{"formula": "LaYO3", "sg": "P-3m1", "xc": "MACE-MPA-0+D3(BJ) (machine-learned potential)", "heat of formation [eV/atom]": -3.69}
{"formula": "WTi3O8", "sg": "C2/m", "xc": "LDA", "remark": "doubtful", "heat of formation [eV/atom]": -3.23}
{"formula": "fergusonite YNbO4", "xc": "LAK", "remark": "doubtful: it includes the strain energy of another functional's geometry", "heat of formation [eV/atom]": -3.47}
{"formula": "Ga2S2Se", "sg": "P-3m1", "xc": "PBE+D3(BJ)", "heat of formation [eV/atom]": -0.45}
{"formula": "Li3CaMnP3", "sg": "R-3", "xc": "PET-OMat-S (machine-learned potential)", "heat of formation [eV/atom]": -0.63}
{"formula": "ordered ZnS0.5Se0.5", "sg": "P-4m2", "xc": "r2SCAN+D3(BJ)-ATM", "heat of formation [eV/atom]": -0.92}
{"formula": "RuPtGeSi", "sg": "P21", "xc": "PBEsol", "heat of formation [eV/atom]": -0.44}
{"formula": "IrCu5", "sg": "C2/m", "xc": "vdW-DF", "heat of formation [eV/atom]": 0.05}
{"formula": "B1 NaI", "experiment": "formation enthalpy -288 kJ/mol (298 K)", "xc": "LDA", "remark": "doubtful: it includes the strain energy of another functional's geometry", "heat of formation [eV/atom]": -1.54}
{"formula": "Cd2AsCl", "sg": "R-3m", "xc": "AM05", "heat of formation [eV/atom]": -0.34}
{"formula": "Ni4MgGe", "sg": "P-6m2", "xc": "LAK", "remark": "doubtful: it includes the strain energy of another functional's geometry", "heat of formation [eV/atom]": -0.02}
{"formula": "TaCr2CN2", "sg": "Amm2", "xc": "PBE", "heat of formation [eV/atom]": -0.52}
{"formula": "ZnCr2O4", "sg": "I41/amd", "experiment": "ZnCr2O4 (Fd-3m): formation enthalpy -1539 kJ/mol (third-law analysis of published high-temperature equilibria)", "xc": "PBEsol", "heat of formation [eV/atom]": -1.93}
{"formula": "SnP", "sg": "P-6m2", "xc": "PBE+D3", "remark": "doubtful: it includes the strain energy of another functional's geometry", "heat of formation [eV/atom]": 0.12}
{"formula": "Zr2HfSe6", "sg": "P-3m1", "xc": "r2SCAN", "heat of formation [eV/atom]": -1.18}
{"formula": "TiTaRu2", "sg": "P4/mmm", "xc": "PBE", "heat of formation [eV/atom]": -0.53}